compound & space group & system & method & result & experiment \\
\hline
Rb$_{3}$MgH$_{5}$ & I4/mcm & - & r2SCAN with independent particles and HSE06's gap, at 589 nm & refractive-index anisotropy Δn at 589 nm (when below the direct energy gap) 0.012; refractive index at 589 nm (for photon energies below the direct gap) 1.67 & - \\
zircon-type HfSiO$_{4}$ & - & temperature: 300 & Boltzmann equation in the hybrid HSE06 & average κ$_{L}$ at room temperature (HSE06, BTE) 19.97 W m⁻¹ K⁻¹; smallest eigenvalue of κ$_{lat}$ (HSE06, phonon BTE, T = 300 K) 18.85 W m⁻¹ K⁻¹; max/min LTC anisotropy at room temperature (DFT-HSE06 + BTE) 1.18; average phonon linewidth-to-frequency ratio at room temperature from the Boltzmann transport equation with HSE06 1.00 % & thermal conductivity = 13.3 W/(m K) (polycrystal, 97.6% dense, 303 K, laser flash and hot disk) \\
ordered Mg$_{0.5}$Hg$_{0.5}$Te & R3m & temperature: 900, carriers: electrons, doping: 19 & r2SCAN meta-GGA & electron mobility μ$_{e}$ at 900 K along the second-highest-mobility axis (AMSET) 185 cm² V⁻¹ s⁻¹; relative contribution of polar optical phonons to electron scattering in the pure crystal at 900 K 96 %; intrinsic electron–polar-phonon scattering rate at 900 K 106.8 per ps; μ$_{e}$ (n = 10¹⁹ cm⁻³, 900 K, AMSET) 110 cm² V⁻¹ s⁻¹; σ (AMSET, n$_{e}$ = 10¹⁹ cm⁻³, T = 900 K) 178 S/cm; maximum n-type power factor along the best axis at 900 K (AMSET) 4.4 μW/(cm K²) & - \\
Mg2HgS3 & Fdd2 & - & AMSET without the carriers' screening of phonons (r2SCAN's bands fitted to HSE06's, with spin-orbit coupling) & relative contribution of polar optical phonons to electron scattering in the pure crystal at 600 K 96 %; AMSET n-type PF_best/PF_worst at 600 K and the optimal doping for the best axis 1.2; maximum n-type power factor along the best axis at 600 K (AMSET) 2.7 μW/(cm K²); σ (AMSET, n$_{e}$ = 10¹⁹ cm⁻³, T = 600 K) 41 S/cm; μ$_{e}$ (n = 10¹⁹ cm⁻³, 600 K, AMSET) 25 cm² V⁻¹ s⁻¹ & - \\
titanite-type CaAlTaO$_{5}$ & - & - & HSE06 hybrid DFT & computed minimum direct band gap 5.65 eV & - \\
CaCd$_{2}$ZnSe$_{4}$ & I$\bar{4}$2m & - & r2SCAN+rVV10 & lattice thermal conductivity along the a axis at room temperature from the Boltzmann transport equation with r2SCAN 1.93 W m⁻¹ K⁻¹; lattice thermal conductivity along the b axis at room temperature (BTE, r2SCAN) 1.93 W m⁻¹ K⁻¹; lattice thermal conductivity κ$_{L}$ in the c direction at room temperature from the phonon BTE with the r2SCAN functional 1.69 W m⁻¹ K⁻¹; MFP below which phonons contribute 50% of κ$_{lat}$ at room temperature (r²SCAN, BTE) 17.2 nm; lattice contribution to the thermal conductivity at room temperature (directional average, single isotope per element, r2SCAN + BTE) 1.86 W m⁻¹ K⁻¹; relative weight of four-phonon processes in the scattering of heat-conducting phonons at room temperature (r2SCAN Boltzmann transport) 17.1 % & - \\
Al$_{10}$Re$_2$Th & #63 & - & r2SCAN meta-GGA & plasma frequency anisotropy ω$_{p}$,mid/ω$_{p}$,max along the principal axes 0.85; planar-surface α$_{s}$ 44 %; T$_{vis}$ (daylight, 10 nm thick film) 13 %; negative of the ratio of the real to the imaginary part of the permittivity at 532 nm 0.00; 532 nm reflectivity 59 %; polarization contrast in reflectance at 532 nm 9 points & - \\
Heusler YAu$_{2}$In & - & - & r2SCAN meta-GGA & atomic volume 21 Å³ per atom & volume = 20.47 Å³/atom (diffraction) \\
Tb$_{2}$CF$_{2}$ & P$\bar{3}$m1 & element: C, hole: whole & r2SCAN, with a whole hole & first inflection point of the C K-edge with a full core hole 283.9 eV; C K-edge first-peak energy with a full core hole 285.6 eV; absorption cross-section at the first C K-edge peak with a full core hole 2.163 Mb; photon energy of the most intense C 1s NEXAFS resonance with a full core hole 289.1 eV & - \\
Cu$_{2}$MnSn & Fm$\bar{3}$m & - & r2SCAN meta-GGA & shear modulus of elasticity 30 GPa; Young modulus 83 GPa & - \\
SrW2O6 & Pnma & - & r2SCANh & largest local moment 0.23 μB; magnetisation μ$_{0M}$ 0.10 T & - \\
Y$_{4}$In$_{4}$O$_{11}$ & P1 & - & r2SCAN meta-GGA & mass per unit volume 6.42 g/cm³; energy relative to the most stable decomposition products 138 meV/atom; E$_{coh}$ 5.73 eV atom⁻¹ & - \\
RaCu(PO$_{4}$)F & P2$_{1}$2$_{1}$2$_{1}$ & - & Boltzmann equation in r2SCAN+U & wave-like tunneling fraction of the lattice thermal conductivity at room temperature from the Boltzmann transport equation with r2SCAN+U 16.00 %; average frequency-normalised phonon broadening at room temperature at the r2SCAN+U level 3.1 % & - \\
ZrSnSe$_{4}$ & P2/m & - & HSE06 hybrid DFT & computed band gap 0.0 eV & - \\
TiTaC$_{2}$ & P4/mmm & - & r2SCAN meta-GGA & bulk modulus 305 GPa & - \\
La$_{2}$PdCu & Amm2 & - & r2SCAN meta-GGA & mass per unit volume 7.29 g/cm³; energy relative to the most stable decomposition products 16 meV/atom; E$_{coh}$ 4.45 eV atom⁻¹; DOS at the Fermi level 0.98 per eV per atom & - \\
TlScSe2 & R-3m & - & r2SCAN+rVV10 & max. principal κ$_{L}$ (300 K, BTE, r2SCAN) 1.95 W m⁻¹ K⁻¹ & - \\
thortveitite-type In$_{2}$Si$_{2}$O$_{7}$ & - & - & r2SCAN+rVV10 & atomic volume 12 Å³ per atom & volume = 11.89 Å³/atom (300 K, diffraction) \\
Pd$_{4}$AuB(100) surface & C2/m & - & r2SCAN meta-GGA & workfunction 4.4 eV & - \\
Sb$_{3}$AsTe$_{2}$ & C2/c & - & r2SCAN+rVV10 & atomic volume 29 Å³ per atom & - \\
CuMg$_{2}$AlSe$_{4}$ & I$\bar{4}$2m & - & TASK & computed min. direct gap minus E$_{g}$ (TASK mGGA) 0.00 eV & - \\
MoIrSi & Pnma & - & r2SCAN meta-GGA & bulk modulus 275 GPa & - \\
SrP$_{3}$ & C2/m & - & phonons at Γ and the response to a field (r2SCAN) & total (electronic + ionic) dielectric constant passed to AMSET 14.7; effective polar phonon frequency in energy units 21 meV & - \\
K$_{2}$Zn$_{5}$As$_{4}$ & Cmcm & - & HSE06 hybrid DFT & HSE06 Fermi surface complexity factor for electrons 1.9; minimum eigenvalue of the electron effective mass tensor at the HSE06 level 0.15 m_e; m$_{e}$* (HSE06, heaviest direction) 0.24 m_e; minimum vertical separation between the two lowest conduction bands near the CBM (HSE06) 0.32 eV; assured electron complexity factor (HSE06) 1.89; assured conduction-band density of states effective mass at the HSE06 level 0.28 m_e & - \\